First-principles data

Q: What does DFT-LDA give for Co4 Ga3 Mn1 (space group No. 166) (-3.6% equibiaxial strain in (0001), other strain components zero)?
A: The net magnetic moment is 0.54 μB per atom.

Task: estimate the DFT (r2SCAN) result for Ba2 F2 Fe2 O1 Se2 (space group No. 139).
Answer: net magnetic moment 0.89 μB per atom

Task: estimate the WC result for Cr1 Rh3 (space group No. 221).
Answer: net magnetic moment 0.33 μB per atom

Task: estimate the DFT-LDA result for Rh2PtCoAl4 (space group R-3m).
Answer: net magnetic moment 0.04 μB per atom

Task: estimate the hybrid DFT (HSE06) result for Cs1 Er1 Te2 (space group No. 166) (remark: not the ground state).
Answer: net magnetic moment 0.75 μB per atom

Task: estimate the TASK result for Mn1 Sn1 Te4 Tl2 (space group No. 121).
Answer: net magnetic moment 0.00 μB per atom

Q: What does N12 give for Fe3 Ge1 (space group No. 225)?
A: The net magnetic moment is 1.25 μB per atom.
Measurements on Fe3 Ge1 (Fm-3m) find a saturation moment per atom of 1.323 μB (saturation magnetisation).

Q: What does hybrid DFT (HSE06) give for MgCrO2 (space group P4/mmm) (remark: not the ground state; doubtful: it relaxed to a cell whose proportions differ from the given one's by over 8%)?
A: The net magnetic moment is 1.00 μB per atom.